1. InAlBi2 (Pmmn): hybrid DFT (HSE06) computed band gap 0.00 eV
2. rhombohedral PtNiGe2Si2 (No. 166), uniaxial strain ∥ [0001]: -1.2%: PBEsol+DMFT computed band gap 0.00 eV
3. cubic FeIn (No. 221): GW (G0W0 from PBEsol) computed band gap 0.00 eV
4. wurtzite ZnTe (P63mc), +1% biaxial strain in the (11-20) plane: PBEsol+D3(BJ) computed band gap 1.34 eV; vs expt.: ZnTe (P63mc): band gap 2.3 eV (nanostructure, micro-photoluminescence of single nanowires at room temperature)
5. MgAl2Se4 (R-3m): HSE06+D3(BJ) computed band gap 2.15 eV
6. cubic Cr2Ir (No. 227): PBEsol+DMFT computed band gap 0.00 eV
7. cubic Ba2AuSb (No. 225): DFT-PBEsol computed band gap 0.55 eV
8. C54-titanium disilicide, +2.4% strain along the [001] axis, no transverse cell relaxation: hybrid DFT (HSE06) computed band gap 0.00 eV; vs expt.: unstrained TiSi2 (Fddd): band gap 0 eV (a metal, no gap)